Formula; Space group; Case; Theory; Result; measured
Ge2Sb2SeTe4; Cm; (001) plane strained biaxially by +0.8%; MACE-MPA-0 (machine-learned potential); atomic volume 32 Å³ per atom; -
Y7GaN8 (yttrium gallium nitride); P-6m2; -; PET-OMAD-S (machine-learned potential); bulk elastic modulus 133 GPa; -
Mg2ZnO3 (magnesium zinc oxide); P-3m1; under uniaxial strain of +1% in the [0001] direction; rigid-ion Morse (force field); "strain energy 0.804 meV/atom; σ (uniaxial, tension positive) 2.766 GPa"; -
FeCoPt; C2/m; +3% biaxial strain in the (100) plane; rSCAN; calculated electronic band gap 0.0 eV; -
ScZnInO4; R3m; +0.75% biaxial strain in the (11-20) plane; DFT-PBEsol; calculated electronic band gap 1.7 eV; -
AlB3N4; R3m; under 3 GPa pressure; DFT-PBE; "lattice parameter a 2.702 Å; lattice parameter c 26.65 Å; mass per unit volume 3.413 g/cm3; average nearest-neighbor distance ⟨dNN⟩ 1.579 Å"; -
HfSiO4; Cmmm; -; PET-OMat-S+D3(BJ) (machine-learned potential); atomic volume 10 Å³ per atom; HfSiO4 (I41/amd): volume = 10.73 Å³/atom (diffraction)
PtPdSi2 (platinum palladium silicide); Pmc21; under uniaxial strain of -1% in the [001] direction; DFT-r2SCAN; atomic volume 15 Å³ per atom; -